MgBeZn₄S₆ (Cm), uniaxially strained by -2% along [100]
functional: HSE06 hybrid DFT
theoretical smallest direct gap: 3.813 eV
mh* (harmonic average over directions): 0.587 m₀
elastic strain energy: 2.327 meV per atom
applied uniaxial stress (σ > 0 for tension): -1.833 GPa

ordered Pb₃Mo₀.₅W₁.₅O₉ (R3), in the unit cell of Ba₆MoW₃O₁₈
functional: MS0
theoretical smallest direct gap: 2.842 eV

BaSrPbF6 (Imm2), +2% uniaxial strain along [100], other dimensions held
functional: GLLB-SC
theoretical smallest direct gap: 8.690 eV

stannite silver zinc tin sulfide
functional: HSE06 hybrid DFT
theoretical smallest direct gap: 1.381 eV

ScBiO₄ (Cmmm), -0.5% equibiaxial strain in (010)
functional: MN12-SX
theoretical smallest direct gap: 2.272 eV
optical transition energy (median): 8.697 eV

C₆H₅NO₃ (P2₁/m), external pressure of 4 GPa
functional: r2SCAN+D3(BJ)
theoretical smallest direct gap: 2.825 eV

molybdenum(VI) oxide (Cmcm), +1.6% equibiaxial strain in (100)
functional: rev-vdW-DF2
remark: doubtful: the gap is so narrow that the bands may be crossed or inverted
theoretical smallest direct gap: 0.909 eV
measured: MoO3 (orthorhombic alpha-MoO3, Pnma): smallest direct gap 3.2 eV (nanostructure, diffuse reflectance spectroscopy)

BiSbSi₂O₇ (C2)
functional: rVV10
theoretical smallest direct gap: 2.195 eV

ordered AgIn₀.₅Ga₀.₅Se₂ (P3̄m1)
functional: HSEsol
theoretical smallest direct gap: 0.798 eV
measured: AgIn0.5Ga0.5Se2 (alloy, I-42d): band gap 1.4 eV (optical transmission edge)

HfSn₃S₆Se₂ (P3m1), -1.5% equibiaxial strain in (101̄0)
functional: r2SCAN+D3(BJ)
theoretical smallest direct gap: 1.149 eV

SbSeO (I4/mmm), in the unit cell of BiSeO
functional: HSE06 hybrid DFT
theoretical smallest direct gap: 0.657 eV

strontium peroxide (Pnma)
functional: DFT-LDA
theoretical smallest direct gap: 2.771 eV

SrLiTeF (P4/nmm)
functional: r2SCAN meta-GGA
theoretical smallest direct gap: 3.114 eV

CaSnN₂ (P4/nmm), in the unit cell of CaZrN₂
functional: DFT (PBEsol)
theoretical smallest direct gap: 1.052 eV
measured: unstrained CaSnN2 (R-3m): band gap 2.3 eV (UV-vis diffuse reflectance)

Cu₂ZnGeS₃Te (P1)
functional: HSE06 hybrid DFT
theoretical smallest direct gap: 1.022 eV

NiCdC₆N₆ (Fm3̄m)
functional: HSE06 hybrid DFT
theoretical smallest direct gap: 5.324 eV